{"compound": "Al₂Se₃", "space_group": "Cc", "system": "-2% (001) biaxial strain", "method": "r2SCAN meta-GGA", "remark": "without LO-TO splitting", "highest zone-center phonon frequency [cm⁻¹]": 431}
{"compound": "ZrIr₂Pd", "space_group": "P4/mmm", "system": "keeping the ZrIr₂Ni lattice", "method": "r2SCAN meta-GGA", "remark": "without LO-TO splitting", "highest zone-center phonon frequency [cm⁻¹]": 242}
{"compound": "CsNaZrF₆", "space_group": "P312", "method": "DFT (PBEsol)", "remark": "without LO-TO splitting", "highest zone-center phonon frequency [cm⁻¹]": 562}
{"compound": "InAlSi₂", "space_group": "P4/mmm", "method": "DFT-LDA", "remark": "without LO-TO splitting", "highest zone-center phonon frequency [cm⁻¹]": 292}
{"compound": "GaAl₆P₃As₄", "space_group": "C2/m", "method": "DFT (PBEsol)", "remark": "without LO-TO splitting", "highest zone-center phonon frequency [cm⁻¹]": 313}
{"compound": "TiHfTaGe₆", "space_group": "P2", "system": "under an applied pressure of 3 GPa", "method": "DFT (PBEsol)", "remark": "without LO-TO splitting", "highest zone-center phonon frequency [cm⁻¹]": 288}
{"compound": "Y₃GaN", "space_group": "Pm3̄m", "method": "HSE06 hybrid DFT", "remark": "without LO-TO splitting", "highest zone-center phonon frequency [cm⁻¹]": 441}
{"compound": "Zn₂Cd₄SeTe₅", "space_group": "P3m1", "system": "+3% biaxial strain in (0001), no Poisson relaxation", "method": "r2SCAN meta-GGA", "remark": "without LO-TO splitting", "highest zone-center phonon frequency [cm⁻¹]": 207}
{"compound": "orthorhombic BeSiN₂", "system": "+1.6% biaxial strain in (001), no Poisson relaxation", "method": "r2SCAN meta-GGA", "remark": "without LO-TO splitting", "highest zone-center phonon frequency [cm⁻¹]": 925}
{"compound": "HfSnTe₄", "space_group": "C2/m", "method": "HSE06+D3(BJ)", "remark": "without LO-TO splitting", "highest zone-center phonon frequency [cm⁻¹]": 187}
{"compound": "Mg₄ZnO₅", "space_group": "I4/m", "method": "DFT-LDA", "remark": "without LO-TO splitting", "highest zone-center phonon frequency [cm⁻¹]": 535}
{"compound": "BP", "space_group": "P6̄m2", "method": "DFT-LDA", "remark": "without LO-TO splitting", "highest zone-center phonon frequency [cm⁻¹]": 991, "experiment": "BP (zinc blende, F-43m): highest zone-centre phonon 794 cm⁻¹ (300 K, Raman scattering)"}
{"compound": "BaAgCuZn", "space_group": "R3m", "method": "SevenNet-l3i5 (machine-learned potential)", "remark": "without LO-TO splitting", "highest zone-center phonon frequency [cm⁻¹]": 174}
{"compound": "Au₂Cd₃", "space_group": "P3̄m1", "method": "optB88-vdW", "remark": "without LO-TO splitting", "highest zone-center phonon frequency [cm⁻¹]": 157}
{"compound": "NiAs-type TiS", "system": "uniaxial strain ε = -3.6% along [11̄00]", "method": "DFT (PBEsol)", "remark": "without LO-TO splitting", "highest zone-center phonon frequency [cm⁻¹]": 367}
{"compound": "K₂ThCu₂S₄", "space_group": "C2/m", "method": "HSE06 hybrid DFT", "remark": "without LO-TO splitting", "highest zone-center phonon frequency [cm⁻¹]": 308}
{"compound": "TiCoCuAl", "space_group": "Pmmm", "method": "DFT (PBEsol)", "remark": "without LO-TO splitting", "highest zone-center phonon frequency [cm⁻¹]": 353}
{"compound": "CuSc₂ZrO", "space_group": "P4/mmm", "method": "MACE-MPA-0 (machine-learned potential)", "remark": "without LO-TO splitting", "highest zone-center phonon frequency [cm⁻¹]": 433}
{"compound": "NbMo₃S₄Se₂Te₂", "space_group": "P3m1", "method": "r²SCAN+D3(BJ)", "remark": "without LO-TO splitting", "highest zone-center phonon frequency [cm⁻¹]": 443}
{"compound": "BaIn₂P₂", "space_group": "R3̄m", "method": "PET-OMat-S+D3(BJ) (machine-learned potential)", "remark": "without LO-TO splitting", "highest zone-center phonon frequency [cm⁻¹]": 264}
{"compound": "PbCdSn2Te4", "space_group": "P2/m", "system": "-2.4% uniaxial strain along [001]", "method": "PET-OMat-S (machine-learned potential)", "remark": "without LO-TO splitting", "highest zone-center phonon frequency [cm⁻¹]": 111}
{"compound": "InAl4P5", "space_group": "Imm2", "method": "PET-OMat-S (machine-learned potential)", "remark": "without LO-TO splitting", "highest zone-center phonon frequency [cm⁻¹]": 438}
{"compound": "NbNi₂Ga", "space_group": "Fm3̄m", "system": "keeping the VNi₂Ga lattice", "method": "DFT (PBEsol)", "remark": "without LO-TO splitting", "highest zone-center phonon frequency [cm⁻¹]": 242}
{"compound": "Ag5Sn", "space_group": "R32", "system": "+2.4% biaxial strain in the (10-10) plane", "method": "PET-OMAD-S (machine-learned potential)", "remark": "without LO-TO splitting", "highest zone-center phonon frequency [cm⁻¹]": 147}
{"compound": "MgHgS₂", "space_group": "Pmn2₁", "method": "HSE06 hybrid DFT", "remark": "without LO-TO splitting", "highest zone-center phonon frequency [cm⁻¹]": 362}
{"compound": "ZnSe", "space_group": "P3m1", "method": "DFT (PBEsol)", "remark": "without LO-TO splitting", "highest zone-center phonon frequency [cm⁻¹]": 244, "experiment": "ZnSe (zinc blende, F-43m): highest zone-centre phonon 205 cm⁻¹ (powder, 300 K, Raman scattering)"}
{"compound": "antifluorite Li2Te", "space_group": "Fm-3m", "system": "-1% biaxial strain in the (001) plane", "method": "SevenNet-0 (machine-learned potential)", "remark": "without LO-TO splitting", "highest zone-center phonon frequency [cm⁻¹]": 245}
{"compound": "HgZn₄Te₅", "space_group": "R3m", "system": "uniaxial strain ε = +3% along [11̄00]", "method": "HSE06 hybrid DFT", "remark": "without LO-TO splitting", "highest zone-center phonon frequency [cm⁻¹]": 193}
{"compound": "rock-salt InN", "space_group": "Fm-3m", "system": "+4.5% shear strain between [110] and [001]", "method": "GFN1-xTB (tight binding)", "remark": "without LO-TO splitting", "highest zone-center phonon frequency [cm⁻¹]": 259, "experiment": "InN (F-43m): highest zone-centre phonon 457 cm⁻¹ (film, Raman scattering)"}
{"compound": "Y₃PdAg₂", "space_group": "P4/mmm", "method": "DFT (PBEsol)", "remark": "without LO-TO splitting", "highest zone-center phonon frequency [cm⁻¹]": 165}
{"compound": "Ti₃Te₂Se", "space_group": "R32", "system": "keeping the Zr₃Te₂Se lattice", "method": "DFT (PBEsol)", "remark": "without LO-TO splitting", "highest zone-center phonon frequency [cm⁻¹]": 223}
{"compound": "Y₂RuNiZn", "space_group": "Imm2", "method": "MACE-MPA-0 (machine-learned potential)", "remark": "without LO-TO splitting", "highest zone-center phonon frequency [cm⁻¹]": 190}